Computed values

Q: What does GGA-PBEsol give for BaSr2FeO5 (space group Immm, #71) (remark: doubtful)?
A: The volume is 14.1 Å³/atom.

Q: What does r²SCAN give for CuHg2AlS4 (space group I-4, #82)?
A: The volume is 21.8 Å³/atom.

Q: What does GGA-PBEsol give for SrCuGa (space group P6_3/mmc, #194)?
A: The volume is 22.9 Å³/atom.

Q: What does rev-vdW-DF2 give for ordered ZrW0.5Mo1.5 (space group R-3m, #166)?
A: The volume is 18.1 Å³/atom.

Q: What does LDA give for Zr3Ti3Zn2Si (space group P-62m)?
A: The volume is 17.1 Å³/atom.

Q: What does HSE give for Ti8Mo2NiPt (space group I4/mmm, #139)?
A: The volume is 15.6 Å³/atom.

Task: estimate the PET-MAD-S 1.6 (machine-learned potential) result for Ca3Au2 (space group P-3m1, #164).
Answer: volume 27.9 Å³/atom

Task: estimate the MACE-MPA-0 (machine-learned potential) result for NbRuCu (space group P6_3/mmc, #194).
Answer: volume 14.5 Å³/atom

Q: What does PET-OMat-S (machine-learned potential) give for Cu3Sn (space group Pm-3m, #221)?
A: The volume is 14.5 Å³/atom.
Experiment gives Cu3Sn (Cmcm) a volume of 14.29 Å³/atom (293 K, diffraction).

Q: What does MACE-MPA-0 (machine-learned potential) give for CsAuCuTe2 (space group Cmme, #67)?
A: The volume is 35.2 Å³/atom.

Task: estimate the CHGNet 0.3.0 (machine-learned potential) result for Ba2FeO3 (space group Immm, #71).
Answer: volume 18.4 Å³/atom

Task: estimate the HSE03 result for Ti3Cu2 (space group I4/mmm, #139) (at 4 GPa).
Answer: volume 14.5 Å³/atom